First-principles data

Within rVV10, CaTlSeI (R3m) (remark: without LO-TO splitting) is found to have a maximum zone-center phonon frequency (no LO-TO splitting) of 201 cm^-1.
Within DFT-PBEsol, rhombohedral AgYOS (R-3m, rhombohedral) (remark: without LO-TO splitting) is found to have a maximum zone-center phonon frequency (no LO-TO splitting) of 478 cm^-1.
In2GaAlP4 (P3m1) (at 4 GPa) was studied in DFT-HSE06 (remark: without LO-TO splitting), where its maximum zone-center phonon frequency (no LO-TO splitting) equals 467 cm^-1.
Measurements on AuCsF6 (R-3) find a highest zone-centre phonon of 640 cm⁻¹ (powder, infrared absorption). Within DFT (LDA), rhombohedral AuCsF6 (R-3m, rhombohedral) (remark: without LO-TO splitting) is found to have a maximum zone-center phonon frequency (no LO-TO splitting) of 631 cm^-1.
Within DFT-PBEsol, orthorhombic BiZnSr2As (Cmc2_1, orthorhombic) (remark: without LO-TO splitting) is found to have a maximum zone-center phonon frequency (no LO-TO splitting) of 221 cm^-1.
orthorhombic Cd3BeTe4 (Amm2, orthorhombic) was studied in DFT-r2SCAN (remark: without LO-TO splitting), where its maximum zone-center phonon frequency (no LO-TO splitting) equals 393 cm^-1.
MnNi2Ga (Fm-3m) was studied in PET-OMat-S (machine-learned potential) (remark: without LO-TO splitting), where its maximum zone-center phonon frequency (no LO-TO splitting) equals 249 cm^-1.
hexagonal TiC (P-6m2, hexagonal) (at the lattice parameters of TiN) was studied in MACE-MPA-0 (machine-learned potential) (remark: without LO-TO splitting), where its maximum zone-center phonon frequency (no LO-TO splitting) equals 506 cm^-1.
Within DFT-PBEsol, rhombohedral ordered Mg0.2Cd0.8Te (R3m, rhombohedral) (remark: without LO-TO splitting) is found to have a maximum zone-center phonon frequency (no LO-TO splitting) of 261 cm^-1.
trigonal ZrSrF6 (P312, trigonal) was studied in PET-MAD-S 1.6 (machine-learned potential) (remark: without LO-TO splitting), where its maximum zone-center phonon frequency (no LO-TO splitting) equals 588 cm^-1.
orthorhombic Sn2Cu2Ni3Co (Fmmm, orthorhombic) (at 3 GPa) was studied in DFT-PBEsol (remark: without LO-TO splitting), where its maximum zone-center phonon frequency (no LO-TO splitting) equals 280 cm^-1.
orthorhombic Hg3SSeTe (Imm2, orthorhombic) was studied in DFT-r2SCAN (remark: without LO-TO splitting), where its maximum zone-center phonon frequency (no LO-TO splitting) equals 216 cm^-1.